First-principles data

Q: What does LDA give for zinc-blende BP (F-43m)?
A: The volume is 11.3 Å³/atom.
Measurements on it find a volume of 11.68 Å³/atom (diffraction).